formula; space group; system; method; remark; result; experimental value
hexagonal HfCuSn intermetallic; P6_3mc, No. 186; -; GGA-PBEsol; -; average volume per atom 17.9 A^3/atom; -
CsZnSbBr6; P312; -; r²SCAN; -; "calculated density 3.756 g/cm³; mean NN distance 2.766 angstrom; cell parameter a 7.037 angstrom; c lattice constant 8.240 angstrom; mean interatomic distance between bromine and its 2 nearest neighbouring atoms 2.727 angstrom"; -
tetragonal SiTe2; I-42d, No. 122; -0.8% uniaxial strain along [001]; GGA-PBEsol; -; "wavenumber of the lowest-lying optical phonon at the Brillouin zone centre (negative if imaginary) 41.00 1/cm; lattice thermal conductivity at room temperature, averaged over x, y and z 1.557 W m-1 K-1; basal-plane (⊥ c) lattice thermal conductivity at room temperature 1.391 W m-1 K-1; c-axis lattice thermal conductivity at room temperature 1.890 W m-1 K-1; lattice thermal conductivity (κxx + κyy + κzz)/3 at room temperature with one isotope per element 1.593 W m-1 K-1"; -
monoclinic HgCu2SiSSe3; Cm, No. 8; -; DFT-LDA; -; average volume per atom 20.8 A^3/atom; -
AlVO4; F-43m; at 6 GPa; SCAN+rVV10; -; computed energy band gap 3.91 eV; -
tetragonal magnesium cadmium mercury sulfide MgCdHg2S4; I-42m, No. 121; -; SOGGA11; -; enthalpy of formation -0.55 eV per atom; -
trigonal francium rubidium silver telluride FrRbAg2Te2; P-3m1, No. 164; -; PET-MAD-S 1.6 (machine-learned potential); without LO-TO splitting; ω_max(Γ) 126 1/cm; -
trigonal ZrHf2SeTe5; P3m1, No. 156; -; r2SCAN+D3(BJ); -; density of states within about 0.2 eV of the Fermi energy 0.172 states/eV per atom; -
rhombohedral calcium indium lead bromide CaIn2PbBr6; R3, No. 146; -3% uniaxial strain along [0001]; SevenNet-0 (machine-learned potential); -; average volume per atom 37.2 A^3/atom; -
trigonal Ga4P2AsSb; P3m1, No. 156; +2% uniaxial strain along [1-100]; optB88-vdW; -; "strain energy Es 2.475 meV atom⁻¹; σ_uniaxial (tensile > 0) 1.776 GPa"; -
CuAl2-type NiTa2; I4/mcm, No. 140; +1.5% biaxial strain in the (001) plane; r2SCAN+SOC; -; average volume per atom 15.7 A^3/atom; unstrained NiTa2 (I4/mcm): volume = 15.69 Å³/atom (diffraction)
tetragonal HgBaPH; P4/nmm, No. 129; -; HSE; -; enthalpy of formation -0.50 eV per atom; -
monoclinic Fe8Co3Ni intermetallic; C2/m, No. 12; -; GGA-PBEsol; -; "mean interatomic distance between cobalt and its 8 nearest neighbouring atoms 2.427 angstrom; mean interatomic distance between nickel and its 8 nearest neighbouring atoms 2.437 angstrom"; -
monoclinic hafnium niobium titanium carbide HfNb2TiC4; P2/m, No. 10; -; HSEsol; -; average volume per atom 10.9 A^3/atom; -
tetragonal nickel zinc nitride Ni6Zn2N; P4/mmm, No. 123; -; HSE; -; enthalpy of formation -0.09 eV per atom; -
rhombohedral gallium aluminum nitride GaAlN2; R-3m, No. 166; +2.25% uniaxial strain along [0001], other dimensions held; B1WC; -; computed smallest direct gap 3.589 eV; -
monoclinic MoGeSi; C2/c, No. 15; -; PET-OMat-S (machine-learned potential); -; "arithmetic mean of the Voigt and Reuss shear moduli 86.85 GPa; Young's modulus (Voigt–Reuss–Hill average) 222.3 GPa; Voigt-Reuss-Hill Poisson ratio ν_VRH 0.280; speed of sound (longitudinal, polycrystalline) 6.160 km s⁻¹; polycrystalline transverse sound velocity 3.407 km s⁻¹; Debye temperature from elastic wave velocities 462.9 K"; -
eta-Sn4Au; Ccce, No. 68; -; DFT-LDA; -; average volume per atom 24.6 A^3/atom; Sn4Au (Aea2): volume = 24.84 Å³/atom (diffraction)
cubic MgLaCu2 intermetallic; Fm-3m, No. 225; +2.4% biaxial strain in the (111) plane; HSE12s; doubtful; strain energy Es 2.891 meV atom⁻¹; -
monoclinic Pb2Be2P3Sb; C2, No. 5; on the lattice of Be2Sn2P3Sb; optB88-vdW; -; density of states within about 0.2 eV of the Fermi energy 0.066 states/eV per atom; -
tetragonal CdMgGe2As4; I-4, No. 82; at 1 GPa; SCAN; -; average volume per atom 24.4 A^3/atom; -
tetragonal BaYZn intermetallic; P4/mmm, No. 123; -; r2SCAN+SOC; -; density of states within about 0.2 eV of the Fermi energy 1.120 states/eV per atom; -
monoclinic YLi2SbTe2Se2; P2/m, No. 10; -; r2SCAN0; doubtful: it includes the strain energy of another functional's geometry; formation energy referenced to the P2/m phases of Li2YSbTe4 and Li2YSbSe4 50.48 meV atom⁻¹; -
tetragonal Cd2Sr2SiGe; P4mm, No. 99; -; GGA-PBEsol; -; average volume per atom 25.1 A^3/atom; -
cubic CrAu3 intermetallic; Pm-3m, No. 221; -; SevenNet-l3i5 (machine-learned potential); -; enthalpy of formation 0.09 eV per atom; -
rhombohedral Rh2CoAl4 intermetallic; R-3m, No. 166; -; GGA-PBEsol; -; average volume per atom 14.0 A^3/atom; -
orthorhombic Ta3V2 intermetallic; Fmmm, No. 69; -; HSE12; -; average volume per atom 16.2 A^3/atom; -
trigonal Bi4Sb2S3; P-3m1, No. 164; +1.5% biaxial strain in the (0001) plane; rVV10; -; average volume per atom 30.1 A^3/atom; -
orthorhombic SnIr3Ti3Li3Si2; Imm2, No. 44; +0.75% biaxial strain in the (100) plane; HLE17; -; computed smallest direct gap 1.091 eV; -
K2Sn2TeSe5; P1; -; GGA-PBEsol; doubtful: it relaxed to a cell whose proportions differ from the given one's by over 8%; "polycrystalline transverse sound velocity 1.162 km s⁻¹; Debye temperature from elastic wave velocities 121.2 K"; -
Sc3Pd2Ru; P4/mmm; -; PBEsol+DMFT; -; "long-time d-shell moment in the paramagnet (maximum over sites) 0.064 Bohr magnetons; largest instantaneous d-shell magnetic moment 1.427 Bohr magnetons; quasiparticle mass renormalization 1.024"; -
rhombohedral lead tin telluride PbSn4Te5; R-3m, No. 166; -; GGA-PBEsol; -; compression modulus 47 GPa; -